Simulation summary

Crystal; Symmetry; System; experiment; Theory; Remark; Result
Fe-Pt-Ni compound FePt6Ni5; Cmmm; neutral Pt vacancy defect (next to 2 Fe, 6 Ni and 4 Pt), 36-atom cell; -; HSE06; -; "mean density of states in a window of roughly ±0.4 eV centred on E_F 0.320 states/eV per atom; spin polarization near the Fermi level -28.69 %; M_tot per cell 33.77 μ_B; largest on-site spin moment 3.703 μ_B"
FeSi-type PdAl; -; substitutional Ir impurity at the Al site, 1 in 16; -; optB88-vdW; -; mean density of states in a window of roughly ±0.4 eV centred on E_F 0.373 states/eV per atom
Y6GaTe5 (yttrium gallium telluride); C2/m; neutral Y vacancy defect (site 2 of 2), 36-atom cell; -; r2SCAN; -; mean density of states in a window of roughly ±0.4 eV centred on E_F 0.368 states/eV per atom
Ca-Pd-In compound CaPd6In6; C2/m; -; -; HSE06; -; mean density of states in a window of roughly ±0.4 eV centred on E_F 0.390 states/eV per atom
Be2Zn4SSe5; P3m1; neutral S vacancy defect, 48-atom cell; -; r2SCAN; -; "calculated largest E_g near the Fermi energy 2.047 eV; calculated occupied-unoccupied gap 2.047 eV"
Ru-Ni-Cu-Al compound Ru2Ni3CuAl6; P4mm; neutral Ru vacancy defect (site 1 of 2), 48-atom cell; -; r2SCAN; -; "average outward displacement of the defect's nearest neighbors -0.011 angstrom; greatest distance moved by any host atom 0.042 angstrom"
6R-tantalum diselenide; -; substitutional Cl impurity at the Se site (site 2 of 4), 1 in 16; -; r2SCAN+D3(BJ); -; mean density of states in a window of roughly ±0.4 eV centred on E_F 0.434 states/eV per atom
CaZnPH; P6_3mc; (11-20) face, 4.0 Å film; -; PET-OMAD-S (machine-learned potential); -; surface energy γ 0.76 J/m2
Pt6AuCu5; Immm; (010) surface, 10.9 Å film; -; GAM; -; mean density of states in a window of roughly ±0.2 eV centred on E_F 0.862 states/eV per atom
SrLa2S2F4; I4/mmm; substitutional As impurity at the S site, 1 in 8; -; r2SCAN; -; energy of substitution 3.40 eV
Zr6VSb2 (zirconium vanadium antimonide); P31m; neutral Zr vacancy defect (11-fold site), 27-atom cell, from the pure elements; -; PET-MAD-S 1.6 (machine-learned potential); -; defect formation energy 2.76 eV
MgCdSSe; Pm; -; -; PBEsol; -; "polycrystalline shear modulus in the Voigt-Reuss-Hill approximation 16.40 GPa; aggregate Young's modulus Y (VRH) 44.66 GPa; Poisson's ratio ν_H in the Hill approximation 0.362; longitudinal sound speed in the polycrystalline material 4.314 km/s; aggregate shear-wave velocity V_S 2.007 km/s"
Pt2AuAg8; C2/m; (100) surface, 21.0 Å film; -; PBEsol; -; surface energy γ 1.76 J/m2
Zr3InN; Cmcm; C substituting for N, 1 in 6; -; HSE06; -; mean density of states in a window of roughly ±0.4 eV centred on E_F 0.430 states/eV per atom
La-Pd-Au compound La5Pd2Au; I4/mcm; neutral La vacancy defect (14-fold site), 32-atom cell; -; MS-B86bl; -; mean density of states in a window of roughly ±0.4 eV centred on E_F 1.129 states/eV per atom
HgZnSTe; P6_3mc; substitutional I impurity at the Te site, 1 in 8; -; LDA; doubtful: it includes the strain energy of another functional's geometry; energy of substitution -0.14 eV
HgGa4P4Se; R3m; (11-20) face, 5.8 Å film; -; r2SCAN; -; CBM depth below vacuum 4.80 eV
D03 Fe3Ge; -; substitutional Au impurity at the Fe site (next to 8 Fe), 1 in 24; -; PBEsol+DMFT; -; "maximum long-time d-shell magnetic moment in the paramagnetic phase 2.359 μ_B; largest instantaneous d-electron local moment 2.615 μ_B"
VAlF5 (vanadium aluminum fluoride); Immm; (001) face, 11.3 Å film; -; HSE06; -; IP 7.22 eV
Y2ScNiCu2Al3; Amm2; substitutional Pd impurity at the Cu site, 1 in 8; -; HSE06; -; energy of substitution -1.55 eV
ordered WSe1.5Te0.5; P2/m; -; -; LDA; -; direction-averaged hole mass m_h (harmonic mean) 1.031 m₀
Rb2MgMnF6 (rubidium magnesium manganese fluoride); Fm-3m; substitutional In impurity at the Mg site, 1 in 4; -; mBEEF; doubtful: it includes the strain energy of another functional's geometry; energy of substitution 5.46 eV
Ba2CdB2O6; C2/m; (100) surface, 8.5 Å film; -; HSE03; -; CBM depth below vacuum 1.13 eV
RhSbO4; I4_1md; -; -; HISS+SOC; -; calculated minimum direct band gap 3.235 eV
ordered GaTe0.5S2.5; P1; -; -; PBEsol; -; K_0 20 GPa
Ru-Co-Ni-Al compound Ru2CoNiAl4; P4/mmm; substitutional Ir impurity at the Ru site (site 1 of 2), 1 in 8; -; HSE06; -; mean density of states in a window of roughly ±0.4 eV centred on E_F 0.156 states/eV per atom
Pu-Al compound PuAl3; R-3m; substitutional In impurity at the Al site (site 1 of 2), 11.1% In; -; SCAN+rVV10; not the ground state; "mean density of states in a window of roughly ±0.4 eV centred on E_F 1.689 states/eV per atom; spin polarization near the Fermi level 76.12 %; M_tot per cell 17.08 μ_B; largest on-site spin moment 5.382 μ_B"
SrMg2Pt; R3m; (11-20) surface, 13.8 Å film; -; LDA; doubtful: it includes the strain energy of another functional's geometry; surface energy γ 0.82 J/m2
Lu-Li compound LuLi5; C2/m; -; -; HSE06; -; calculated band gap 0.00 eV
V5W2Cr; I4/mmm; (100) surface, 6.3 Å film; -; HSE06; -; mean density of states in a window of roughly ±0.2 eV centred on E_F 0.909 states/eV per atom
Pb4SnSSe4; C2/m; (010) face, 4.3 Å film; -; HISS; -; calculated band gap 2.14 eV
zirconium(IV) sulfide; R-3m; 2D sheet, 2 layers; ZrS2 (P-3m1): ionisation energy = 6.9 eV (single crystal, (001) face, photoemission threshold); HISS; -; IP 7.52 eV